When NiBiSe (P213) is calculated with PET-OMAD-S (machine-learned potential) (remark: without LO-TO splitting), the ω$_{max}$(Γ) is 202 cm-1.

When antifluorite beryllium carbide (+3% biaxial strain in the (001) plane) is calculated with PBEsol (remark: without LO-TO splitting), the ω$_{max}$(Γ) is 722 cm-1.

We ran PET-OMAD-S (machine-learned potential) on antifluorite K2O (Fm-3m) (remark: without LO-TO splitting) and found that its ω$_{max}$(Γ) is 196 cm-1.

In the lab, CuInO2 (R-3m) shows a highest zone-centre phonon of 678 cm⁻¹ (3-layer polytype, powder, Raman). We ran PBEsol on delafossite CuInO$_2$ (remark: without LO-TO splitting) and found that its ω$_{max}$(Γ) is 661 cm-1.

We ran revPBE on Zr3Hf (Pm-3m) (remark: without LO-TO splitting) and found that its ω$_{max}$(Γ) is 164 cm-1.

We ran PET-OMat-S (machine-learned potential) on PbSb2O6-type SrSb2O6 (P-31m) (remark: without LO-TO splitting) and found that its ω$_{max}$(Γ) is 632 cm-1.

Measurements on unstrained CuAlO2 (delafossite, R-3m) find a highest zone-centre phonon of 767 cm⁻¹ (powder, Raman spectroscopy). We ran rigid-ion Morse (force field) on delafossite copper aluminum oxide (R$\bar{3}$m) (-0.5% biaxial strain in the (0001) plane) (remark: without LO-TO splitting) and found that its ω$_{max}$(Γ) is 950 cm-1.

When B2 AgLi is calculated with r²SCAN (remark: without LO-TO splitting), the ω$_{max}$(Γ) is 322 cm-1.